First-principles data

When orthorhombic Si$_3$PF (Cmc2$_1$) is calculated with r2SCAN+rVV10, the volume is 19.2 Å³ per atom.

When AgZn5C3 (Pmc21) is calculated with DFT-r2SCAN, the volume is 13.3 Å³ per atom.

When CoSnWO6 (P-421m) is calculated with r2SCAN+U+rVV10 (remark: the magnetic order is undecided), the largest atomic moment is 2.56 μB, the magnetisation is 0.34 T and the lead of parallel spins over the best other order is 0.0 meV per magnetic atom.

We ran r2SCAN+rVV10 on the tetragonal Th$_2$COTe (001) surface (I$\bar{4}$m2) and found that its surface energy is 0.89 J/m².

When C15 Ni$_2$Ce is calculated with the RPA on formation and cohesion (on r2SCAN's orbitals), the formation energy by the RPA is -0.32 eV per atom.

We ran r2SCAN+D4 on triclinic C$_{14}$H$_6$N$_6$Se (P1) and found that its volume is 10.2 Å³ per atom.

We ran DFT-r2SCAN on monoclinic Ir$_5$Mo$_4$Ge (P2$_1$) and found that its volume is 15.0 Å³ per atom.

When hexagonal CuH (copper hydride) (P6$_3$mc) is calculated with DFT-r2SCAN, the relative energy of the rock-salt form is 138 meV per atom.

When monoclinic Fe$_4$MgO$_5$ (C2/m) is calculated with r2SCAN+U, the bulk modulus is 168 GPa. In experiments on Mg0.2Fe0.8O (alloy, NaCl-type cubic, Fm-3m), the bulk modulus is 148 GPa (300 K, hydrostatic static compression).

When cubic Fe$_3$Ti$_3$N (Fd$\bar{3}$m) (double counting: fixed, bands: pbesol, kelvin: 600) is calculated with PBEsol+DMFT at 600 K with a fixed double counting, paramagnetic, the paramagnet's gap by DMFT is 0.0 eV, the mass enhancement by DMFT is 1.73, the electronic heat capacity coefficient γ by DMFT, per formula unit is 31.5 mJ/(mol K²), the paramagnet's largest lasting local moment along one axis by DMFT is 0.89 μB and the largest instantaneous local moment along one axis by DMFT is 1.99 μB.

When triclinic MoLu$_2$O$_5$ (P$\bar{1}$) is calculated with DFT-r2SCAN, the density is 8.80 g/cm³, the energy above competing phases is 6 meV/atom and the cohesive energy is 6.78 eV/atom.

We ran DFT-r2SCAN on orthorhombic Sc$_2$Ge$_5$ (Pmmn) and found that its volume is 18.4 Å³ per atom.